Simulation summary

[DD-r2SCANH] ordered Rb0.5K0.5Ba0.5Sr0.5Br3 (space group No. 146), lattice parameters set to RbKBaSrI6 values: calculated energy band gap = 7.42 eV
[WC] Al1 Ga2 N3 (space group No. 119), uniaxially strained by +1.6% along [110], zero transverse strain: calculated energy band gap = 2.30 eV; vs experiment: Al1 Ga2 N3 (alloy, P63mc): band gap = 4.09 eV (film, photoluminescence peak)
[mBJ] ordered Mg0.25Cd0.25Zn0.5Se0.5S0.5 (space group No. 5): calculated energy band gap = 3.10 eV
[optB88-vdW] C5 Ge1 Si5 Sn1 (space group No. 156), external pressure of 20 GPa: calculated energy band gap = 0.00 eV
[HSE06 hybrid DFT] ordered PbGe0.25Sn0.75 (space group No. 38), (010)-plane biaxial strain: -0.8%: calculated energy band gap = 0.00 eV
[MVS] Rb2Li2SeTe (space group P4mm), on the lattice of K2Li2SeTe: calculated energy band gap = 3.64 eV
[HSE06 hybrid DFT] W3Ge (space group Pm-3n): calculated energy band gap = 0.00 eV
[N12] Al1 C2 Ta3 (space group No. 194), uniaxially strained by +1.5% along [1-100], zero transverse strain: calculated energy band gap = 0.00 eV
[HSE12] Br4 Cl2 Cs1 Na1 Te1 (space group No. 5): calculated energy band gap = 3.74 eV
[r2SCAN meta-GGA] O6 Pb1 Ta2 (space group No. 123), under uniaxial strain of +0.75% in the [001] direction: calculated energy band gap = 2.56 eV
[r2SCAN meta-GGA] Hf4AuSiC2 (space group P-6m2), on the lattice of Ta4AuSiC2: calculated energy band gap = 0.00 eV
[HISS] NiPtSb2 (space group P-3m1): calculated energy band gap = 0.00 eV
[HSE06 hybrid DFT] ZnS (space group P63mc), +2% biaxial strain in the (0001) plane: calculated energy band gap = 3.14 eV; vs experiment: unstrained ZnS (β, F-43m): band gap = 3.6 eV (0 K)
[HSE06 hybrid DFT] ordered MgCd1.5Zn0.5Sc (space group No. 115): calculated energy band gap = 0.00 eV
[DD-PBE0] I6 In1 Na2 Y1 (space group No. 146), lattice parameters set to Na2InBiI6 values: calculated energy band gap = 4.17 eV
[HSE06 hybrid DFT] Ag5 Hf1 (space group No. 123), (001)-plane biaxial strain: +1%: calculated energy band gap = 0.00 eV
[RS-DDH] Br2 Ge1 I1 (space group No. 12): calculated energy band gap = 4.35 eV
[ωB97X] ordered Mg0.5Zn0.5S0.75Se0.25 (space group No. 156): calculated energy band gap = 7.34 eV
[HISS] As1 Au1 Sr1 (space group No. 187), lattice parameters set to SrAuP values: calculated energy band gap = 0.00 eV
[DSH] Ca1 O1 S1 Zn1 (space group No. 186): calculated energy band gap = 4.80 eV; vs experiment: band gap = 3.7 eV (experimental value quoted from Sambrook et al. 2007)
[r2SCAN+rVV10] Sn2Ge2Se2STe (space group Pm): calculated energy band gap = 0.64 eV
[GGA-PBEsol] Hf1 N2 Nb1 (space group No. 59): calculated energy band gap = 0.00 eV
[optB88-vdW] W2Mo2S7Se (space group P3m1), +1.5% biaxial strain in the (0001) plane, other dimensions held: calculated energy band gap = 0.38 eV
[HSE06 hybrid DFT] BN (space group Fmm2), -2% biaxial strain in the (010) plane: calculated energy band gap = 4.75 eV; vs experiment: unstrained BN (phase not stated): band gap = 6.4 eV (300 K, indirect)
[TM] Ru4 Si3 Zr1 (space group No. 123): calculated energy band gap = 0.00 eV
[evGW@r2SCAN] In1 N4 Sc2 Y1 (space group No. 139): calculated energy band gap = 2.05 eV
[SG4] chalcopyrite CdSnSb2, (100)-plane biaxial strain: +2.4%: calculated energy band gap = 0.00 eV
[DFT-LDA] MgAgCl3 (space group P-31m): calculated energy band gap = 3.09 eV
[mBEEF] Cd1 Pd1 Sc1 Zn1 (space group No. 216), lattice parameters set to ScPdAuZn values: calculated energy band gap = 0.00 eV
[HSE06 hybrid DFT] Ag1 Ge1 Hg1 Na1 S1 Se3 (space group No. 1), +2% biaxial strain parallel to (010), zero out-of-plane strain: calculated energy band gap = 1.09 eV
[rev-vdW-DF2] B1 Pt1 Rh2 Y1 (space group No. 123): calculated energy band gap = 0.00 eV
[SCAN] KLaHf2O6 (space group P4/mmm): calculated energy band gap = 3.99 eV